monoclinic ReMoTe₄ [C2/m, #12], +2.4% uniaxial strain parallel to [010] by rev-vdW-DF2 → density of states within about 0.4 eV of the Fermi level 0.428 states/eV per atom, uniaxial stress, positive in tension 1.465 GPa
Mo3P [I-42m], -2.4% biaxial strain in the (001) plane by r2SCAN meta-GGA → volume 14 Å³ per atom [measured: unstrained Mo3P (I-42m): volume 14.46 Å³/atom (173 K, diffraction)]
orthorhombic NiPdPtFe₉ [Amm2, #38], under biaxial strain of -4.5% in the (100) plane by DFT (PBEsol) → volume 12 Å³ per atom
SrCa2Mn2O6 [I4/mmm] by PBE+U → volume 13 Å³ per atom
tetragonal CrTi₃ZrN₅ [I4mm, #107] by r2SCAN meta-GGA (remark: doubtful: it includes the strain energy of another functional's geometry) → formation energy -1.7 eV per atom
AlN, +1% uniaxial strain parallel to [112̄0] by PET-MAD-S 1.6 (machine-learned potential) → energy relative to the unstrained cell 1.085 meV/atom, uniaxial stress, positive in tension 3.269 GPa
Sb₂SeTe₂, freestanding sheet, -1.5% uniaxial strain along the shortest lattice vector by SevenNet-0 (machine-learned potential) → energy relative to the unstrained cell 0.722 meV/atom, uniaxial stress, positive in tension -0.478 N/m
thortveitite (Sc₂Si₂O₇), under biaxial strain of +2% in the (001) plane by rigid-ion Morse (force field) → energy relative to the unstrained cell 6.381 meV/atom, mean in-plane stress, positive in tension 4.251 GPa